Simulation summary

Mn2Fe3Ge (space group P6_3/mmc, No. 194) / GGA-PBEsol (remark: without LO-TO splitting) / highest zone-center phonon frequency: 441 cm⁻¹
PbSrAsBr (space group R3m, No. 160) / rev-vdW-DF2 (remark: without LO-TO splitting) / highest zone-center phonon frequency: 168 cm⁻¹
NaAlSi (space group P4/nmm) / PET-OMat-S (machine-learned potential) (remark: without LO-TO splitting) / highest zone-center phonon frequency: 375 cm⁻¹
Mo2MnS2Se4 (space group P3m1, No. 156) / r2SCAN+rVV10 (remark: not the ground state; doubtful; without LO-TO splitting) / highest zone-center phonon frequency: 353 cm⁻¹
Nb4Ni3Ir5 (space group Pm, No. 6) / SevenNet-0 (machine-learned potential) (remark: without LO-TO splitting) / highest zone-center phonon frequency: 276 cm⁻¹
U2Zr (space group P6/mmm, No. 191) / PET-MAD-S 1.6 (machine-learned potential) (remark: without LO-TO splitting) / highest zone-center phonon frequency: 146 cm⁻¹
Ba2Cu2PBiO (space group Cm, No. 8) / SevenNet-0 (machine-learned potential) (remark: without LO-TO splitting) / highest zone-center phonon frequency: 407 cm⁻¹
NaSrSb (space group P63/mmc) / DFT-LDA (remark: without LO-TO splitting) / highest zone-center phonon frequency: 179 cm⁻¹
Na2MnSiSe4 (space group P-4, No. 81) / MACE-MPA-0+D3(BJ) (machine-learned potential) (remark: doubtful: it relaxed to a cell whose proportions differ from the given one's by over 8%; without LO-TO splitting) / highest zone-center phonon frequency: 429 cm⁻¹
TaNi2Al3 (space group P4/mmm, No. 123) / PET-OMat-S (machine-learned potential) (remark: without LO-TO splitting) / highest zone-center phonon frequency: 342 cm⁻¹
Cs3SO4H (space group P-43m) / GGA-PBEsol (remark: without LO-TO splitting) / highest zone-center phonon frequency: 1030 cm⁻¹
PdCu2Sn4 (space group C2/m, No. 12) / GGA-PBEsol (remark: without LO-TO splitting) / highest zone-center phonon frequency: 197 cm⁻¹
CaPbHgO2Cl2 (space group Cm) / GGA-PBEsol (remark: without LO-TO splitting) / highest zone-center phonon frequency: 585 cm⁻¹
SrAg2AlSe4 (space group I222, No. 23) / PET-OMat-S (machine-learned potential) (remark: without LO-TO splitting) / highest zone-center phonon frequency: 335 cm⁻¹
AgAlIBr3 (space group P1, No. 1) / PET-MAD-S 1.6 (machine-learned potential) (remark: without LO-TO splitting) / highest zone-center phonon frequency: 384 cm⁻¹
SrCu2GeTe4 (space group I-42m) / GGA-PBEsol (remark: without LO-TO splitting) / highest zone-center phonon frequency: 228 cm⁻¹
Zr6FeCu5 (space group Immm) / PET-OMat-S (machine-learned potential) (remark: without LO-TO splitting) / highest zone-center phonon frequency: 203 cm⁻¹
Na2FeC5N6H4O3 (space group Pnnm), -1% biaxial strain in the (001) plane / GGA-PBEsol (remark: without LO-TO splitting) / highest zone-center phonon frequency: 3674 cm⁻¹ [observed: unstrained Na2FeC5N6H4O3 (Pnnm): highest zone-centre phonon = 3630 cm⁻¹ (FTIR)]
AgAuGa2Se4 (space group I-4, No. 82) / SevenNet-l3i5 (machine-learned potential) (remark: without LO-TO splitting) / highest zone-center phonon frequency: 203 cm⁻¹
InAlWSe6 (space group P-31c, No. 163) / PET-MAD-S 1.6 (machine-learned potential) (remark: without LO-TO splitting) / highest zone-center phonon frequency: 302 cm⁻¹
Bi2CN2O2 (space group P63/mmc) / GAM (remark: without LO-TO splitting) / highest zone-center phonon frequency: 2213 cm⁻¹
MnFeHfGa2 (space group I-4m2, No. 119) / PET-OMat-S (machine-learned potential) (remark: without LO-TO splitting) / highest zone-center phonon frequency: 280 cm⁻¹
GaAl4As4Sb (space group I-4m2) / GGA-PBEsol (remark: without LO-TO splitting) / highest zone-center phonon frequency: 373 cm⁻¹
C6H4BCl3N2Se (space group C2/m, No. 12), at 4.5 GPa / r2SCAN+D3(BJ) (remark: without LO-TO splitting) / highest zone-center phonon frequency: 3289 cm⁻¹
Mg3PN3 (space group P6_3/mmc, No. 194) / r²SCAN (remark: without LO-TO splitting) / highest zone-center phonon frequency: 1016 cm⁻¹
Co2NbGe2 (space group I4/mmm) / GGA-PBEsol (remark: without LO-TO splitting) / highest zone-center phonon frequency: 354 cm⁻¹
CaAuZn2Ge (space group I4mm, No. 107) / r²SCAN (remark: without LO-TO splitting) / highest zone-center phonon frequency: 216 cm⁻¹
δ-TiH2 (space group Fm-3m), +2% uniaxial strain along [110], other dimensions held / r²SCAN (remark: doubtful: the cells may differ in a second way, such as a distortion that only some of them made, so their differences needn't come from the stated change; without LO-TO splitting) / highest zone-center phonon frequency: 1327 cm⁻¹
Cu6GaSb (space group Pmm2) / GGA-PBEsol (remark: without LO-TO splitting) / highest zone-center phonon frequency: 232 cm⁻¹
GeC (space group P63/mmc), -3.6% uniaxial strain along [0001] / vdW-DF2 (remark: without LO-TO splitting) / highest zone-center phonon frequency: 779 cm⁻¹
MoPtPdCu (space group F-43m) / EAM (force field) (remark: without LO-TO splitting) / highest zone-center phonon frequency: 192 cm⁻¹
MgCd2S3 (space group P3m1, No. 156) / GGA-PBEsol (remark: without LO-TO splitting) / highest zone-center phonon frequency: 355 cm⁻¹